Calculated properties

Task: estimate the HSE06 hybrid DFT result for Sr3SnGe2F18 [Immm, No. 71].
Answer: V/N 19.6 Å^3/atom

Task: estimate the DFT (PBEsol) result for the iron boride FeB4 [P6_3/mmc, No. 194].
Answer: V/N 7.0 Å^3/atom
In experiments on FeB4 (Pnnm), the volume is 7.28 Å³/atom (diffraction).